reidite-type HfSiO4; MACE-MPA-0+D3(BJ) (machine-learned potential); atomic volume 10 Å3/atom [experiment: HfSiO4 (I41/amd): volume 10.73 Å³/atom (diffraction)]
Mg3Cu3Ge (space group R-3m, #166); AM05; atomic volume 16 Å3/atom
HfWS2Te2 (space group P-6m2, #187); r²SCAN+rVV10; atomic volume 24 Å3/atom
ordered InP0.4As0.6 (space group C2, #5); SOGGA; atomic volume 27 Å3/atom
ordered LiSr0.5Ca0.5Bi (space group P-3m1, #164); PET-MAD-S 1.6 (machine-learned potential); atomic volume 28 Å3/atom
Ti4Fe (space group I4/m), -0.8% biaxial strain in the (001) plane; BEEF-vdW; atomic volume 15 Å3/atom
Hf3TaP4 (space group P3m1); SevenNet-l3i5 (machine-learned potential); atomic volume 18 Å3/atom
Y2S (space group P4/nmm); SG4; atomic volume 25 Å3/atom
ordered Mg0.5Cd0.5CaO2 (space group R3m, #160); DFT-PBEsol; atomic volume 16 Å3/atom
Cu2CdGeSe2S2 (space group P1, #1); DFT (r2SCAN); atomic volume 21 Å3/atom
K2Tl3InCl6 (space group C2, #5); hybrid DFT (HSE06); atomic volume 34 Å3/atom
Hg6S5Se (space group C2/m); SevenNet-l3i5 (machine-learned potential); atomic volume 22 Å3/atom